{"compound": "chalcopyrite ZnGeAs2", "method": "PBEsol+D3(BJ)", "volume [Å³/atom]": 21.8, "measured": "volume 22.40 Å³/atom (diffraction)"}
{"compound": "MoAl5", "space_group": "P-62m, hexagonal", "method": "DFT-LDA", "volume [Å³/atom]": 15.0, "measured": "MoAl5 (R-3c): volume 15.47 Å³/atom (diffraction)"}